Computed values

orthorhombic MoW2Si6 (C222), (001) slab, 13.2 Å thick layer by PW91 => vacuum work function 4.27 eV
orthorhombic FeB4 (Pnnm), (010) slab, 7.9 Å thick layer by DFT (r2SCAN) (remark: doubtful) => vacuum work function 5.72 eV
Mg (Fm-3m), (001) surface, 15.8 Å film by DFT (PBEsol) => vacuum work function 3.67 eV [experiment: Mg (phase not stated): work function = 3.66 eV (polycrystal, not well substantiated, photoelectric)]
MnP-type NiSi (Pnma), (100) slab, 7.8 Å thick layer by revPBE => vacuum work function 4.62 eV [experiment: NiSi (Pnma): work function = 4.82 eV]
monoclinic TiHfGeSi3 (C2), (100) slab, 6.5 Å thick layer by DFT (r2SCAN) => vacuum work function 4.15 eV
hexagonal TaSe2 (P63/mmc), 2D slab, 3L by DFT (LDA) => vacuum work function 5.69 eV [experiment: TaSe2 (P63/mmc): work function = 5.5 eV (film, 4 layers, in-situ ultraviolet photoemission)]
hexagonal CrN (P-6m2), (11-20) slab, 6.6 Å thick layer by DFT (PBEsol) (remark: doubtful) => vacuum work function 4.57 eV
anti-CdI2-type Ti2O, (10-10) slab, 10.3 Å thick layer by DFT (PBE) => vacuum work function 3.61 eV
InGa (Pm-3m), (110) surface, 7.5 Å film by DFT (r2SCAN) => vacuum work function 4.14 eV
monoclinic BaPSe3 (P21/c), (010) slab, 16.3 Å thick layer by hybrid DFT (HSE06) => vacuum work function 4.49 eV
orthorhombic AgCo3 (Pmmn), (100) slab, 6.2 Å thick layer by DFT (PBEsol) => vacuum work function 5.02 eV
rhombohedral NiGe (R-3m), (11-20) slab, 9.8 Å thick layer by DFT (PBEsol) => vacuum work function 4.68 eV
MoWGe2Si2, (100)-oriented slab, thickness t ≈ 8 Å (ordered-cell indices), V substitution at the outermost Ge sites by DFT (LDA) => vacuum work function 3.85 eV
orthorhombic HfTi2CN2 (Imm2), (010) slab, 8.7 Å thick layer by DFT (r2SCAN) => vacuum work function 2.90 eV
hexagonal Pb3Mg (P-6m2), (11-20) slab, 7.0 Å thick layer by DFT (PBE) => vacuum work function 3.58 eV
TaGe2 (P6222), (0001) surface, 13.6 Å film by vdW-DF-cx => vacuum work function 4.54 eV